[r2SCAN] chalcopyrite zinc tin diarsenide, -2.4% uniaxial deformation along [001]: mean atomic volume = 25.1 Å3/atom; vs lab value: unstrained ZnSnAs2 (I-42d): volume 25.04 Å³/atom (diffraction)
[B1WC] KNaTa2O6 (Fm-3m), -4.5% (001) biaxial strain, out-of-plane dimension fixed: calculated smallest direct gap = 3.670 eV
[DD-r2SCANH] Sc4TiO8 (C2/m), +1.5% biaxial strain in the (010) plane: calculated band gap = 5.23 eV
[HSE06] Ti2W2Ru (I4/mmm): calculated band gap = 0.00 eV